## MgRuIn (Amm2, #38)
PBEsol results
θD from the mean sound velocity: 357.7 K

## AuGa (P2_1/m, #11), lattice parameters set to AuAl values
PBEsol results
θD from the mean sound velocity: 226.3 K

## NaScAg2Cl6 (R3, #146)
optPBE-vdW results
remark: doubtful
θD from the mean sound velocity: 196.3 K

## RuCu2Al4 (Cmmm, #65)
r2SCAN results
θD from the mean sound velocity: 534.9 K

## K2HgCl4 (C2/m, #12)
r2SCAN results
θD from the mean sound velocity: 170.9 K

## IrNi (I41/amd)
PBEsol results
θD from the mean sound velocity: 427.6 K

## CrPd2 (Fmmm)
SevenNet-0 (machine-learned potential) results
θD from the mean sound velocity: 316.1 K

## RhPt5 (Cmmm, #65)
r2SCAN results
θD from the mean sound velocity: 257.9 K

## SrScS2 (R-3m)
PBEsol results
θD from the mean sound velocity: 431.3 K

## tin diselenide (Pbca, #61)
r2SCAN results
remark: doubtful
θD from the mean sound velocity: 107.7 K
experimental value: SnSe2 (1T, CdI2-type, P-3m1): Debye temperature 180 K (powder, calorimetric, low-temperature heat capacity)

## RhAgCu2 (Pmm2)
PBEsol results
θD from the mean sound velocity: 324.0 K

## K2MnBr4 (I4/mmm, #139)
r2SCAN results
remark: not the ground state
θD from the mean sound velocity: 169.7 K

## Ni7Ga3 (C2/m, #12)
PBEsol results
θD from the mean sound velocity: 431.4 K

## Nb2NiBi (P2_1/m, #11)
r2SCAN results
θD from the mean sound velocity: 232.9 K

## CaNiOS (Cmc21)
MACE-MPA-0 (machine-learned potential) results
θD from the mean sound velocity: 410.7 K

## FeCo2Pb (Fm-3m, #225), lattice parameters set to FeCo2Ga values
r2SCAN results
θD from the mean sound velocity: 415.4 K

## Ta2CrCo (P4/mmm, #123)
HSE06 results
θD from the mean sound velocity: 352.4 K

## In6AlPSb6 (Imm2, #44)
SevenNet-0 (machine-learned potential) results
θD from the mean sound velocity: 161.9 K

## BeCdHgTe3 (P3m1, #156)
r2SCAN results
θD from the mean sound velocity: 174.5 K

## Cs2PtBi2 (Cmcm, #63)
r2SCAN results
θD from the mean sound velocity: 87.67 K

## CdMgSeTe (R3m, #160)
LDA results
θD from the mean sound velocity: 182.4 K

## Hf2Mo (C2/m, #12)
PBEsol results
θD from the mean sound velocity: 277.4 K

## AuSbTe2 (Cmmm, #65)
PBEsol results
θD from the mean sound velocity: 181.7 K

## Li2ThBi2 (P-3m1)
PBEsol results
θD from the mean sound velocity: 181.1 K